RbFe2F6 (Pnma): theory against experiment

Curie-Weiss temperature: expt.: -272 K (from the magnetic susceptibility, on a powder) | calculated: r2SCAN+U -188 K
Volume: expt.: 14.78 Å³/atom (296 K, diffraction) | calculated: r2SCAN+U 14.71 Å³/atom; r2SCAN 14.53 Å³/atom